{"formula": "TiSiC2", "sg": "P-4m2", "xc": "DFT-HSE06", "calculated minimum direct band gap [eV]": 1.636}
{"formula": "cubic BaF2", "sg": "Fm-3m", "case": "uniaxially strained by -2.4% along [001]", "xc": "PET-OMat-S+D3(BJ) (machine-learned potential)", "orientation-averaged phonon thermal conductivity at room temperature [W/mK]": 7.605, "in-plane (⊥ c) lattice thermal conductivity at room temperature [W/mK]": 7.587, "c-axis phonon thermal conductivity κ_ph at room temperature [W/mK]": 7.641, "average κ_L at room temperature (isotopically pure) [W/mK]": 7.625, "observed": "unstrained BaF2 (Fm-3m): thermal conductivity 12 W/(m K); unstrained BaF2 (cubic, Fm-3m): thermal conductivity 11.7 W/(m K) (286 K); unstrained BaF2 (fluorite, Fm-3m): thermal conductivity 12 W/(m K) (300 K)"}
{"formula": "alpha-Ti", "sg": "P63/mmc", "xc": "DFT-PBEsol", "bulk modulus [GPa]": 119, "observed": "bulk modulus 108 GPa (hcp)"}
{"formula": "delafossite AgInO2", "sg": "R-3m", "case": "+2.4% biaxial strain in the (0001) plane", "xc": "AM05", "cell volume per atom [A^3/atom]": 15.5, "observed": "unstrained AgInO2 (R-3m): volume 14.63 Å³/atom (diffraction)"}
{"formula": "tetragonal Li2ICl", "sg": "P4/mmm", "xc": "PET-OMAD-S (machine-learned potential)", "cell volume per atom [A^3/atom]": 21.5}
{"formula": "B2 MgAg", "sg": "Pm-3m", "xc": "DFT-r2SCAN", "intrinsic resistivity at 300 K [uOhm cm]": 3.7, "observed": "resistivity 4.873 μΩ cm"}
{"formula": "antifluorite Na2S", "sg": "Fm-3m", "xc": "mBJ", "calculated energy band gap [eV]": 5.09}
{"formula": "cubic AlSb", "sg": "F-43m", "case": "uniaxially strained by -1.5% along [110]", "xc": "SevenNet-0 (machine-learned potential)", "ΔE vs. the undeformed cell [meV atom⁻¹]": 1.080, "longitudinal stress in uniaxial tension (+) or compression (−) [GPa]": -0.772}